DFT results

compound  symmetry  case  method  long-wave refractive index by independent particles  long-wave birefringence by independent particles  lab value
PbSi23Se48  C2  gap: HSE06, wavelength: 589, thickness: 500  r²SCAN with independent particles and HSE06's gap, at long wavelengths  2.38  0.293  -
Al7Ge8SbO28  P1  gap: HSE06, wavelength: 589, thickness: 500  r²SCAN with independent particles and HSE06's gap, at long wavelengths  1.75  0.041  -
CaFe3Ti4O12  Im-3  gap: HSE06, wavelength: 589, thickness: 500  r²SCAN+U with independent particles and HSE06's gap, at long wavelengths  2.43  0.000  -
Cu16InAl15Se24S8  P1  gap: own, wavelength: 589, thickness: 500  r²SCAN with independent particles and B3LYP's gap, at long wavelengths  2.42  0.033  -
GeSe2  P42/nmc  gap: HSE06, wavelength: 589, thickness: 500  r²SCAN with independent particles and HSE06's gap, at long wavelengths  2.80  0.093  GeSe2 (phase not stated): refractive index = 3.32 (at 589 nm, greatest principal value)
betaII-Li2CoSiO4  -  gap: HSE06, wavelength: 589, thickness: 500  r²SCAN+U with independent particles and HSE06's gap, at long wavelengths  1.68  0.023  -
Sr3Ga2N4  Pnna  gap: HSE06, wavelength: 589, thickness: 500  r²SCAN with independent particles and HSE06's gap, at long wavelengths  2.30  0.082  -
Al4Ge2O8(OH)F3  Pc  gap: HSE06, wavelength: 589, thickness: 500  r²SCAN with independent particles and HSE06's gap, at long wavelengths  1.64  0.008  -
ordered Mg0.5Cd0.5Se  P-4m2  gap: HSE06, wavelength: 589, thickness: 500  r²SCAN with independent particles and HSE06's gap, at long wavelengths  2.26  0.002  -
pyrophanite (MnTiO3)  R-3  gap: HSE06, wavelength: 589, thickness: 500  r²SCAN+U with independent particles and HSE06's gap, at long wavelengths  2.25  0.115  refractive index = 2.21 (at 589 nm, along c), size of the birefringence = 0.27 (pyrophanite, at 589 nm)
MgGeAs2  I-42d  gap: HSE06, wavelength: 589, thickness: 500  r²SCAN with independent particles and HSE06's gap, at long wavelengths  3.13  0.069  -
Mg4Hg4Si8P15N  P1  gap: own, wavelength: 589, thickness: 500  r²SCAN with independent particles and r²SCANh's gap, at long wavelengths  3.02  0.102  -